tetragonal Mg$_{2}$CdZnS$_{4}$ in No. 121 / PET-OMAD-S+D3(BJ) (machine-learned potential) (remark: without LO-TO splitting) / highest optical phonon frequency at Γ: 365 cm⁻¹
Mg3Y3RhSi2 in P-62m / PET-OMat-S (machine-learned potential) (remark: without LO-TO splitting) / highest optical phonon frequency at Γ: 297 cm⁻¹
rhombohedral RbBiSeTe in No. 160 / DFT (r2SCAN) (remark: without LO-TO splitting) / highest optical phonon frequency at Γ: 143 cm⁻¹
tetragonal Sc$_{2}$Te in No. 139, +3% biaxial strain in the (001) plane / DFT (PBEsol) (remark: without LO-TO splitting) / highest optical phonon frequency at Γ: 268 cm⁻¹
cubic boron monoarsenide in No. 216, +3% uniaxial strain along [001] / hybrid DFT (HSE06) (remark: without LO-TO splitting) / highest optical phonon frequency at Γ: 704 cm⁻¹ [expt.: unstrained BAs (zinc blende, F-43m): highest zone-centre phonon = 698 cm⁻¹ (single crystal, 294 K, Raman spectroscopy)]
CoPdCu2N in P4/mmm / MACE-MPA-0 (machine-learned potential) (remark: without LO-TO splitting) / highest optical phonon frequency at Γ: 514 cm⁻¹
tetragonal AgCu$_{8}$ in No. 139, +2.4% biaxial strain in the (001) plane / EAM (force field) (remark: without LO-TO splitting) / highest optical phonon frequency at Γ: 255 cm⁻¹
tetragonal potassium orthotungstate in No. 121 / hybrid DFT (HSE06) (remark: without LO-TO splitting) / highest optical phonon frequency at Γ: 959 cm⁻¹ [expt.: K2WO4 (C2/m): highest zone-centre phonon = 927 cm⁻¹ (powder, Raman spectroscopy)]
orthorhombic Al$_{5}$PAs$_{2}$Sb$_{2}$ in No. 44 / DFT (r2SCAN) (remark: without LO-TO splitting) / highest optical phonon frequency at Γ: 417 cm⁻¹
hexagonal HfSe in No. 187 / DFT (r2SCAN) (remark: without LO-TO splitting) / highest optical phonon frequency at Γ: 215 cm⁻¹
MgNiO2 in I41/amd, +2% biaxial strain in the (001) plane / DFT (PBEsol) (remark: not the ground state; without LO-TO splitting) / highest optical phonon frequency at Γ: 498 cm⁻¹
rhombohedral calcium nitride fluoride in No. 166 / DFT (PBEsol) (remark: without LO-TO splitting) / highest optical phonon frequency at Γ: 481 cm⁻¹
hexagonal HfAuAl in No. 194 / hybrid DFT (HSE06) (remark: without LO-TO splitting) / highest optical phonon frequency at Γ: 336 cm⁻¹
monoclinic BaHfAs$_{2}$O$_{8}$ in No. 12 / r2SCAN+D3(BJ)-ATM (remark: without LO-TO splitting) / highest optical phonon frequency at Γ: 960 cm⁻¹
CdO in Fm-3m, -0.8% uniaxial strain along [001] / hybrid DFT (HSE06) (remark: without LO-TO splitting) / highest optical phonon frequency at Γ: 271 cm⁻¹ [expt.: unstrained CdO (rocksalt, Fm-3m): highest zone-centre phonon = 262 cm⁻¹ (infrared measurements)]
BaSnSSe in Pmm2 / DFT (PBEsol) (remark: without LO-TO splitting) / highest optical phonon frequency at Γ: 215 cm⁻¹
trigonal Be$_{3}$Zn$_{5}$S$_{5}$Se$_{3}$ in No. 156 / DFT (r2SCAN) (remark: without LO-TO splitting) / highest optical phonon frequency at Γ: 630 cm⁻¹
Mg4Co in I4/m / DFT (r2SCAN) (remark: without LO-TO splitting) / highest optical phonon frequency at Γ: 309 cm⁻¹
CrCuTe4 in P2/m / PET-OMat-S (machine-learned potential) (remark: without LO-TO splitting) / highest optical phonon frequency at Γ: 224 cm⁻¹
monoclinic CdGeAsSb in No. 9, -1% biaxial strain in the (100) plane / PET-OMat-S (machine-learned potential) (remark: without LO-TO splitting) / highest optical phonon frequency at Γ: 244 cm⁻¹
trigonal AlNbMo$_{4}$ in No. 164 / hybrid DFT (HSE06) (remark: without LO-TO splitting) / highest optical phonon frequency at Γ: 385 cm⁻¹
tetragonal Cd$_{4}$S$_{3}$Te in No. 115 / DFT (r2SCAN) (remark: without LO-TO splitting) / highest optical phonon frequency at Γ: 273 cm⁻¹
rhombohedral LiLuC$_{2}$O$_{6}$ in No. 148, +2.4% uniaxial strain along [0001], other dimensions held / r2SCAN+D4 (remark: without LO-TO splitting) / highest optical phonon frequency at Γ: 1444 cm⁻¹
cubic MgHfZn$_{2}$ in No. 225 / hybrid DFT (HSE06) (remark: without LO-TO splitting) / highest optical phonon frequency at Γ: 250 cm⁻¹